{"compound": "AgLiTaNbO6", "space_group": "R3", "method": "SevenNet-l3i5 (machine-learned potential)", "compression modulus [GPa]": 99}
{"compound": "ordered Hg0.5Zn0.5S", "space_group": "R3m", "system": "lattice parameters set to HgZnSe2 values", "method": "PET-OMAD-S (machine-learned potential)", "remark": "without LO-TO splitting", "highest-frequency Γ mode without LO–TO splitting [cm-1]": 259}
{"compound": "antifluorite sodium selenide", "system": "+2% biaxial strain parallel to (110), zero out-of-plane strain", "method": "HSE06@PBE", "calculated smallest direct gap [eV]": 2.801}
{"compound": "Sn2S3Se", "space_group": "P3m1", "system": "+2% biaxial strain in the (0001) plane, other dimensions held", "method": "PBE+D3(BJ)", "strain energy E_s [meV per atom]": 7.810, "mean biaxial stress (tension positive) [GPa]": 2.789}
{"compound": "ordered Zr0.5Ti0.5O2", "space_group": "Pmn21", "system": "+3% uniaxial strain parallel to [100]", "method": "DFT (r2SCAN)", "calculated band gap E_g [eV]": 3.60, "lab value": "unstrained Zr0.5Ti0.5O2 (alloy, Pbcn): band gap 3.65 eV (diffuse reflectance at room temperature)"}
{"compound": "Sr2PbTiO6", "space_group": "I4/m", "method": "DFT-PBEsol", "ρ_calc [g/cc]": 6.658, "mean nearest-neighbor separation [angstrom]": 2.096, "lattice parameter along the a axis [angstrom]": 5.652, "unit cell dimension c [angstrom]": 8.218, "Pb-site bond length averaged over the 6 nearest neighbours [angstrom]": 2.150}
{"compound": "BiSbSeTe2", "system": "2D sheet", "method": "PBE+D3(BJ)", "remark": "doubtful", "conduction band minimum below the vacuum level [eV]": 4.54}
{"compound": "InAl2NP2", "space_group": "P3m1", "system": "lattice parameters set to GaAl2NP2 values", "method": "PET-MAD-S 1.6+D3(BJ) (machine-learned potential)", "lowest optical phonon frequency at Γ (imaginary shown as negative) [cm-1]": 51.39}
{"compound": "FeCo3PtNi3", "space_group": "P-4m2", "system": "+0.8% uniaxial strain parallel to [001]", "method": "DFT-PBEsol", "near-Fermi-level density of states (DOS, window half-width ≈ 0.2 eV) [states/eV per atom]": 1.036, "spin polarisation in the vicinity of the Fermi level [%]": -62.72, "maximum atom-resolved spin moment [μB]": 2.672, "strain energy E_s [meV per atom]": 0.437, "σ_uniaxial (tensile > 0) [GPa]": 1.429}
{"compound": "rock-salt niobium monocarbide", "space_group": "Fm-3m", "method": "PET-OMat-S (machine-learned potential)", "mean atomic volume [A^3/atom]": 11.4, "lab value": "volume 11.16 Å³/atom (diffraction)"}
{"compound": "ordered MgS0.5Se0.5", "space_group": "P3m1", "system": "+2% axial strain along [0001] at fixed cross-section", "method": "DFT-PBEsol", "static k value": 7.2}
{"compound": "Ag2SnCl6", "space_group": "Fm-3m", "method": "DFT-PBEsol", "remark": "without LO-TO splitting", "highest-frequency Γ mode without LO–TO splitting [cm-1]": 347}
{"compound": "V3CrO6", "space_group": "C2", "method": "DFT (r2SCAN)", "maximum atom-resolved spin moment [μB]": 2.870}
{"compound": "Al6P5As", "space_group": "P3m1", "method": "GFN1-xTB (tight binding)", "remark": "without LO-TO splitting", "highest-frequency Γ mode without LO–TO splitting [cm-1]": 430}
{"compound": "TaCl2I2", "space_group": "Immm", "method": "r2SCAN+D3(BJ)", "calculated band gap E_g [eV]": 1.36}
{"compound": "ZrTi5N6", "space_group": "C2/m", "system": "(001) in-plane biaxial strain of -3%", "method": "DFT-PBE", "mean atomic volume [A^3/atom]": 9.6}
{"compound": "Pb2SSe", "space_group": "P3m1", "method": "DFT-PBEsol", "elastic constant C44 [GPa]": 11.89}
{"compound": "Cr4GaAlC2", "space_group": "P-6m2", "system": "+1% biaxial strain in the (0001) plane, other dimensions held", "method": "DFT-PBE", "near-Fermi-level density of states (DOS, window half-width ≈ 0.2 eV) [states/eV per atom]": 0.888, "strain energy E_s [meV per atom]": 2.941, "mean biaxial stress (tension positive) [GPa]": 4.086}
{"compound": "WTaSeTe3", "space_group": "P3m1", "method": "vdW-DF2", "heat of formation [eV per atom]": -0.09}
{"compound": "TiAl3O6", "space_group": "R3", "system": "(0001) in-plane biaxial strain of +1.5%", "method": "rev-vdW-DF2", "mean atomic volume [A^3/atom]": 9.4}
{"compound": "NiAs-type chromium antimonide", "method": "DFT (LDA)", "near-Fermi-level density of states (DOS, window half-width ≈ 0.2 eV) [states/eV per atom]": 0.636, "mean Fermi speed [10⁵ m/s]": 4.208, "spin polarisation in the vicinity of the Fermi level [%]": 20.02, "maximum atom-resolved spin moment [μB]": 2.552, "lab value": "ordered moment 2.7 μB (hexagonal, for Cr, neutron diffraction)"}
{"compound": "As2YB3N6", "space_group": "P3m1", "system": "at 8 GPa", "method": "DFT (LDA)", "calculated band gap E_g [eV]": 0.00}
{"compound": "TiS2", "system": "sheet", "method": "hybrid DFT (HSE06)", "calculated smallest direct gap [eV]": 1.044}
{"compound": "rhombohedral potassium niobium oxide", "method": "HSE06@PBE", "calculated band gap E_g [eV]": 3.99}
{"compound": "MgCuPI", "space_group": "R3m", "method": "r2SCAN+D3(BJ)", "total magnetic moment per atom [μ_B/atom]": 0.09}
{"compound": "L12 Pt3In", "method": "DFT (LDA)", "elastic constant C44 [GPa]": 100.8, "Hill-averaged Poisson ratio": 0.354, "aggregate compressional wave velocity V_P [km s⁻¹]": 4.350, "polycrystalline transverse sound velocity [km s⁻¹]": 2.066, "Θ_D (elastic) [K]": 276.5, "lab value": "Debye temperature 272 K (Cu3Au type, calorimetric, extrapolated to 0 K)"}
{"compound": "K2MgH4", "space_group": "I4/mmm", "system": "(001) in-plane biaxial strain of +1.2%", "method": "PBE0@PBE", "calculated band gap E_g [eV]": 5.25}
{"compound": "Zr3GeO8", "space_group": "Immm", "system": "-1% uniaxial strain parallel to [010]", "method": "DFT (r2SCAN)", "calculated band gap E_g [eV]": 2.60}
{"compound": "Hf2ZrTiO8", "space_group": "I-4", "system": "+1.2% biaxial strain in the (100) plane", "method": "DFT-PBEsol", "unit cell dimension c [angstrom]": 10.48, "ρ_calc [g/cc]": 7.871, "mean nearest-neighbor separation [angstrom]": 1.968, "shortest bond length from Ti to its first coordination sphere [angstrom]": 1.828, "d_max from Ti to its first coordination shell [angstrom]": 1.893, "strain perpendicular to the (100) plane [%]": -0.903}
{"compound": "LaBi2", "space_group": "Cmce", "method": "PW91", "mean atomic volume [A^3/atom]": 33.8}
{"compound": "Ge2Sb2SeTe4", "space_group": "Cm", "method": "DFT-PBEsol", "mean atomic volume [A^3/atom]": 28.9}
{"compound": "ordered In0.75Al0.25P0.5Sb0.5", "space_group": "R3m", "system": "-0.5% uniaxial strain parallel to [11-20]", "method": "DFT-PBEsol", "lattice parameter along the a axis [angstrom]": 4.307, "unit cell dimension c [angstrom]": 42.63, "ρ_calc [g/cc]": 4.944, "mean nearest-neighbor separation [angstrom]": 2.607, "shortest bond length from Sb to its first coordination sphere [angstrom]": 2.668, "d_max from Sb to its first coordination shell [angstrom]": 2.784}